CaCoPdGe₂ (space group I4̄m2) by DFT (PBEsol) => lowest Γ-point phonon frequency excluding acoustic modes (imaginary reported as negative) 111.9 1/cm
ordered Ba₀.₈₇₅Ca₀.₁₂₅ (space group Fm3̄m), neutral antisite barium on the calcium sublattice (Ba_Ca), 32-atom cell by r2SCAN meta-GGA => mean radial displacement of the defect's first coordination shell (positive outward) 0.109 Å, maximum host-atom displacement 0.109 Å
Y₃GeTe₂ (space group C2/m) by r2SCAN meta-GGA => mean density of states in a window of roughly ±0.4 eV centred on EF 0.322 states/eV per atom
In₃GaBNP₄ (space group Cm) by DFT (PBEsol) => mean density of states in a window of roughly ±0.4 eV centred on EF 0.076 states/eV per atom, mixing enthalpy with respect to Cm Ga₄BNP₄ and Cm In₄BNP₄ 46.12 meV/atom
Ca₂Zn₂In (space group P4/mbm), neutral vacancy on the calcium sublattice (V_Ca), 30-atom cell by DFT (PBEsol) => mean density of states in a window of roughly ±0.4 eV centred on EF 0.574 states/eV per atom
NbMo4SSe9 (space group Cm), sheet, 2 layers by mTASK => mean density of states in a window of roughly ±0.2 eV centred on EF 0.319 states/eV per atom
ICl (space group Cmcm), Br substituting for I, 1 in 16 by r²SCAN+D3(BJ) => a-axis length 6.825 Å, b 4.889 Å, lattice parameter c 8.242 Å, mean dopant-site bond length (CN = 2) 2.416 Å, lattice volume change on a per-atom basis -0.883 %
MnFe₃Ni₈ (space group F222), neutral antisite manganese on the iron sublattice (Mn_Fe) (next to 12 Ni), 36-atom cell by DFT (PBEsol) => mean radial displacement of the defect's first coordination shell (positive outward) 0.013 Å, maximum host-atom displacement 0.015 Å
CrNi₄ (space group I4/m), (1 1 0) surface plane, 3.9 Å film by MEAM (force field) => surface energy 2.24 J/m²
MgCoGe (space group P4/nmm), (1 0 0) surface plane, 5.8 Å film by r²SCAN+rVV10 => mean density of states in a window of roughly ±0.2 eV centred on EF 0.815 states/eV per atom
TiHf₂NbC₄ (space group R3m) by r2SCAN meta-GGA => a-axis length 3.205 Å, lattice parameter c 31.27 Å, mass density 9.776 g/cm3, mean nearest-neighbour (NN) spacing 2.249 Å, shortest nearest-neighbor distance 2.220 Å
niobium metal (space group Fd3̄m) by optB88-vdW => V/N 19.1 Å^3/atom [expt.: Nb (Im-3m): volume 18.07 Å³/atom (diffraction)]
Ni₂Cu₅Al (space group Pbam), neutral vacancy on the copper sublattice (V_Cu) (site 3 of 3), 32-atom cell, from the pure elements by DFT (PBEsol) => formation enthalpy 1.36 eV
Au₄Zn₃In (space group P4/mmm), neutral vacancy on the gold sublattice (V_Au), 32-atom cell, from the pure elements by HSE06 hybrid DFT (remark: doubtful: it includes the strain energy of another functional's geometry) => formation enthalpy 0.43 eV
Mo2Rh2Pt5 (space group C2/m), (100) surface, 16.5 Å film by r²SCAN+SOC => calculated electronic band gap 0.00 eV
barium bromide (space group P31m), neutral hydrogen interstitial defect (Hᵢ), 27-atom cell by r2SCAN meta-GGA => maximum host-atom displacement 0.390 Å
RaSrHfSnO₆ (space group F4̄3m), bismuth at the hafnium position (Bi_Hf), 1 in 4 by revTPSS => total spin magnetic moment of the cell 0.926 μ_B, highest spin moment of any atom 0.200 μ_B
MnS2 (space group R-3m) by rVV10 => mean density of states in a window of roughly ±0.2 eV centred on EF 0.287 states/eV per atom, average Fermi velocity 1.989 10⁵ m/s, spin polarization around the Fermi energy -19.94 %, highest spin moment of any atom 2.859 μ_B, MAE per atom (> 0 for easy axis) -0.004 meV/atom, magnetocrystalline anisotropy energy per unit volume (positive values favor an easy axis) -0.030 MJ/m³ [expt.: MnS2 (Pa-3): ordered moment 5 μB (for Mn, 4.2 K)]
Ca₂Rh₃Pt (space group R3̄m), strontium at the calcium position (Sr_Ca), 1 in 8 by PET-OMat-S (machine-learned potential) => substitution energy E_sub 0.53 eV
MgBrAt (space group C2/m), atomically thin sheet, 2 layers by rVV10 => calculated electronic band gap 2.52 eV
FeTa₂S₆ (space group C2/m), atomically thin sheet, 1 layer by HSE06 hybrid DFT => highest spin moment of any atom 2.526 μ_B
TaB (space group Cmcm), (100) surface, 4.9 Å film by BEEF-vdW => work function 4.39 eV [expt.: TaB (Cmcm): work function 2.9 eV]
Y₆MnAs₂ (space group P6̄2m) by r2SCAN meta-GGA => magnetic moment 0.16 μB/atom
Sc2InAl2N5 (space group Imm2), (010) surface, 4.4 Å film by r²SCAN+D3(BJ)-ATM => ionisation energy 4.24 eV
Sb2Se3 (space group P21/m), (010) surface, 8.0 Å film by HSE06 hybrid DFT => calculated electronic band gap 1.84 eV [expt.: bulk Sb2Se3 (phase not stated): band gap 1.2 eV (direct, approximate)]
HfPdAs (space group P-62m), (10-10) surface, 23.0 Å film by MS-B86bl (remark: doubtful: it includes the strain energy of another functional's geometry) => surface energy 1.61 J/m²
NdCuGa₃ (space group I4mm), (1 0 0) surface plane, 4.2 Å film by SOGGA => magnetic moment 0.67 μB/atom
NiAuSn₄ (space group P2₁/c), (0 0 1) surface plane, 9.9 Å film by r2SCAN meta-GGA => surface energy 0.40 J/m²
lead hexafluorozirconate (space group Cmme), (1 1 0) surface plane, 6.2 Å film by HSE06 hybrid DFT => mean nearest-neighbour (NN) spacing 2.072 Å, film thickness measured between the outermost atomic centers 5.368 Å, shortest nearest-neighbor distance 1.991 Å
Cs₂BaCd₂Te₄ (space group C2/m) by DFT (PBEsol) (remark: without LO-TO splitting) => top zone-centre optical mode 159 1/cm
ordered Ta₀.₀₆₂₅Nb₀.₉₃₇₅ (space group Cmmm), neutral vacancy on the niobium sublattice (V_Nb) (site 4 of 7), 32-atom cell by r2SCAN meta-GGA => mean radial displacement of the defect's first coordination shell (positive outward) -0.082 Å, maximum host-atom displacement 0.109 Å
ordered Cd₀.₇₅Zn₀.₂₅S (space group Pm), neutral vacancy on the cadmium sublattice (V_Cd) (site 6 of 6), 32-atom cell by r²SCAN+D4 (remark: doubtful: the cells may be in different spin or electronic states, so their differences needn't come from the stated change) => calculated widest band gap in the vicinity of the Fermi level 1.754 eV